1. RbZn2(BO3)Br2 (R32): r2SCAN calculated direct gap Eg^dir 4.49 eV [expt.: optical gap 5.79 eV (UV absorption edge)]
2. CaYAlO4 (I4mm, no. 107): r2SCAN conduction-band effective mass 0.60 m₀
3. SiPCl (P3m1, no. 156): r2SCAN+rVV10 heat of formation -0.71 eV/atom
4. Sr4BN3F2 (R-3m, no. 166): r2SCAN+rVV10 static dielectric constant ε0 14.4
5. Cs2HfCl6 (Fm-3m, no. 225): HSE06 calculated band-gap energy 5.53 eV [expt.: optical gap 5.6 eV (powder, photoluminescence excitation maximum of the intrinsic 375 nm emission)]
6. YBi(AsO4)2 (I-4m2, no. 119): HSE06 calculated band-gap energy 4.81 eV
7. Mo2Sn9S4 (P-3m1, no. 164): r2SCAN+rVV10 crystallographic density Dx 6.56 g/cm³, cohesive energy per atom 3.95 eV/atom, electronic density of states at the Fermi level N(EF) 0.338 per eV per atom
8. AgTcO3 (Pm-3m, no. 221): r2SCAN solar-weighted absorptance of a planar surface 52 %, daylight transmission through a film of thickness 20 nm 38 %
9. Ca3SbN (P63/mmc, no. 194): HSE06 calculated band-gap energy 1.68 eV
10. Nd2TiO3S2 (Immm): r2SCAN (remark: without LO-TO splitting) top zone-centre optical mode 552 cm-1
11. NaInS2 (R-3m, no. 166): r2SCAN conduction-band effective mass 0.44 m₀
12. LiHoS2 (R-3m): HSE06 (remark: 4f levels left out) calculated band-gap energy 2.74 eV
13. BaAgP3O9 (P212121, no. 19): r2SCAN+rVV10 magnetic moment per atom 0.00 μB/atom
14. TlIO3 (R3m): r2SCAN static dielectric constant ε0 24.4
15. Li2HF (R-3m, no. 166): r2SCAN average volume per atom 8.0 Å³/atom
16. VGeSb (P4/nmm): r2SCAN, from the Fermi surface average plasma frequency 1.71 eV